Simulation summary

Within GGA-PBE, FeB-type HfSi is found to have a cell parameter a of 6.897 Å, a lattice constant b of 3.792 Å, a lattice parameter c of 5.245 Å, a mass per unit volume of 10.00 g/cc, a mean NN distance of 2.590 Å and a distance from silicon to the closest atom in its first coordination shell of 2.470 Å. Experimentally, HfSi (Pnma) has a = 6.889, b = 3.772, c = 5.223 Å (diffraction, on the paper's own axes) and a density of 10.28 g/cm³ (X-ray).
Within GGA-PBEsol, tetragonal InGa$_{2}$N$_{3}$ in I-4m2, no. 119 (-2% uniaxial strain along [001]) is found to have a cell parameter a of 3.308 Å, a lattice parameter c of 13.79 Å, a mass per unit volume of 6.521 g/cc, a mean NN distance of 1.988 Å, a distance from nitrogen to the closest atom in its first coordination shell of 1.958 Å and a longest N bond length in the first coordination shell of 2.128 Å.
Within PBE+D3(BJ), monoclinic ordered Mo$_{0.25}$W$_{0.75}$Te$_{2}$ in Pm, no. 6 (-2.4% uniaxial strain along [100]) (remark: doubtful: the cells may differ in a second way, such as a distortion that only some of them made, so their differences needn't come from the stated change) is found to have a cell parameter a of 6.152 Å, a lattice constant b of 3.501 Å, a lattice parameter c of 13.64 Å, a mass per unit volume of 9.449 g/cc, a mean NN distance of 2.738 Å and a longest Te bond length in the first coordination shell of 2.801 Å.
Within GGA-PBEsol, B2 RhAl in Pm-3m, no. 221 (at 7.5 GPa) is found to have a cell parameter a of 2.940 Å, a mass per unit volume of 8.486 g/cc, a mean NN distance of 2.546 Å, a distance from rhodium to the closest atom in its first coordination shell of 2.546 Å, a longest Rh bond length in the first coordination shell of 2.546 Å and a volume change of -3.219 %. In experiments on RhAl (CsCl type, Pm-3m) at ambient pressure, a = 2.98 Å. In experiments on RhAl (Pm-3m) at ambient pressure, the density is 8.1 g/cm³ (X-ray).
monoclinic ordered Ge$_{0.5}$Si$_{2.5}$N$_{4}$ in Pm, no. 6 (-1.5% uniaxial strain along [010]) was studied in GGA-PBE, where its cell parameter a equals 7.740 Å, its lattice constant b equals 2.911 Å, its lattice parameter c equals 7.763 Å, its mass per unit volume equals 3.558 g/cc, its mean NN distance equals 1.745 Å and its distance from nitrogen to the closest atom in its first coordination shell equals 1.723 Å.
Within GGA-PBEsol, monoclinic ordered ZnS$_{0.75}$Se$_{0.25}$ in Pm, no. 6 is found to have a cell parameter a of 6.288 Å, a lattice constant b of 3.829 Å, a lattice parameter c of 6.634 Å, a mass per unit volume of 4.539 g/cc, a mean NN distance of 2.331 Å and an interaxial angle β in the conventional cell of 90.02 deg.
Within GGA-PBE, Cd5Se2Te3 in I-4m2 is found to have a cell parameter a of 4.574 Å, a lattice parameter c of 32.08 Å, a mass per unit volume of 5.457 g/cc, a mean NN distance of 2.781 Å, a distance from cadmium to the closest atom in its first coordination shell of 2.712 Å and a longest Cd bond length in the first coordination shell of 2.851 Å.
Within GGA-PBEsol, monoclinic ordered GaP$_{0.25}$As$_{0.75}$ in Pm, no. 6 is found to have a cell parameter a of 6.508 Å, a lattice constant b of 3.950 Å, a lattice parameter c of 6.838 Å, a mass per unit volume of 5.050 g/cc, a mean NN distance of 2.403 Å and an interaxial angle β in the conventional cell of 90.00 deg.
Within GGA-PBE, trigonal ordered Mg$_{0.5}$Zn$_{0.5}$O in P3m1, no. 156 is found to have a cell parameter a of 3.300 Å, a lattice parameter c of 5.208 Å, a mass per unit volume of 4.114 g/cc, a mean NN distance of 1.996 Å, a distance from magnesium to the closest atom in its first coordination shell of 1.985 Å and a longest Mg bond length in the first coordination shell of 2.003 Å.
Within PBE+D3(BJ), tetragonal Hf$_{2}$CS$_{2}$ in I4/mmm, no. 139 is found to have a cell parameter a of 4.330 Å, a lattice parameter c of 10.51 Å, a mass per unit volume of 7.303 g/cc and a mean NN distance of 2.369 Å.
A 2D slab of TiSnSe$_{4}$ was studied in GGA-PBEsol, where its cell parameter a equals 3.587 Å, its lattice constant b equals 6.521 Å, its mean NN distance equals 2.583 Å and its thickness between the outermost atoms equals 3.150 Å.
InGaAsSb in Pmm2 was studied in GGA-PBEsol, where its cell parameter a equals 4.287 Å, its lattice constant b equals 4.326 Å, its lattice parameter c equals 6.124 Å, its mass per unit volume equals 5.574 g/cc, its mean NN distance equals 2.582 Å and its distance from antimony to the closest atom in its first coordination shell equals 2.636 Å.